## KFeMo₂O₈ (P-3), V(Mo)⁰ defect, 36-atom cell
HSE06 results
remark: doubtful: two programs disagree under PBEsol
computed widest gap in the density of states around EF: 2.647 eV
net spin magnetisation per cell: 15 μB

## Ba₂H₃I (P-3m1)
TM results
computed widest gap in the density of states around EF: 2.417 eV
computed energy gap between occupied and unoccupied states: 2.417 eV

## M'-yttrium orthotantalate (P2/c)
evGW0@r2SCAN results
computed widest gap in the density of states around EF: 6.299 eV
computed energy gap between occupied and unoccupied states: 6.299 eV
expt.: optical gap 5.1 eV (at an unstated temperature, from absorption and luminescence, on a powder)

## fergusonite yttrium orthoniobate (C2/c), Ru(Nb) defect, 1 in 4
HSE06 results
remark: doubtful
computed widest gap in the density of states around EF: 1.947 eV
expt.: undoped YNbO4 (C2/c): optical gap 4.3 eV (luminescence excitation spectrum)

## zinc-blende CdS (F-43m), Ir substituting for Cd, 1 in 16
r2SCAN results
computed widest gap in the density of states around EF: 0.630 eV
computed energy gap between occupied and unoccupied states: 0.630 eV
expt.: undoped CdS (sphalerite, F-43m): band gap 2.42 eV (298 K)

## Zn₂SnSe₄ (P-42m), V(Sn)⁰ defect, 28-atom cell
HISS results
computed widest gap in the density of states around EF: 1.940 eV
computed energy gap between occupied and unoccupied states: 1.940 eV

## diaboleite (H₄Pb₂CuO₄Cl₂), Br(Cl) defect (1-fold site), 1 in 4
HSE06 results
computed widest gap in the density of states around EF: 3.202 eV
computed energy gap between occupied and unoccupied states: 3.202 eV
net spin magnetisation per cell: 2 μB
largest single-site spin moment (m_max): 0.743 μB

## P2Se (P21/m), S substituting for Se, 1 in 8
HISS results
computed widest gap in the density of states around EF: 0.848 eV
computed energy gap between occupied and unoccupied states: 0.848 eV